Computed values

Q: What does GGA-PBEsol give for rock-salt titanium nitride (Fm-3m) (biaxially strained by -1% in the (111) plane)?
A: The volume is 9 Å³/atom.
Experiment gives unstrained TiN (Fm-3m) a volume of 9.49 Å³/atom (diffraction).

Task: estimate the DFT-LDA result for Ga2Se3 (gallium(III) selenide) (I41md).
Answer: volume 27 Å³/atom
When Ga2Se3 (Cc) is measured, the volume is 24.56 Å³/atom (diffraction).

Task: estimate the GGA-PBEsol result for MgAsTe (Pmn21).
Answer: volume 24 Å³/atom

Task: estimate the r²SCAN result for AgF (silver fluoride) (P63/mmc).
Answer: volume 14 Å³/atom
In experiments on AgF (Fm-3m), the volume is 14.89 Å³/atom (diffraction).

Q: What does GGA-PBEsol give for LaRhPoO6 (P312)?
A: The volume is 14 Å³/atom.

Task: estimate the r2SCAN+SOC result for Lu2Rh2Sb (Immm).
Answer: volume 20 Å³/atom

Task: estimate the GGA-PBEsol result for the Nb-In compound Nb5In3 (Cmmm).
Answer: volume 19 Å³/atom

Q: What does r²SCAN give for GaAlN2 (R3m) (+1% uniaxial strain along [11-20])?
A: The volume is 11 Å³/atom.

Q: What does r2SCAN+D3(BJ)-ATM give for the Ti-Pt-Zn compound Ti3PtZn2 (P-3m1)?
A: The volume is 15 Å³/atom.

Task: estimate the BEEF-vdW result for the zirconium tungsten cobalt silicide ZrWCoSi2 (I-4m2) (biaxially strained by +3% in the (110) plane).
Answer: volume 16 Å³/atom

Task: estimate the GGA-PBEsol result for CaZnSbH (P3m1).
Answer: volume 19 Å³/atom

Q: What does GGA-PBEsol give for the Lu-Co-Ni compound Lu2CoNi3 (R-3m)?
A: The volume is 14 Å³/atom.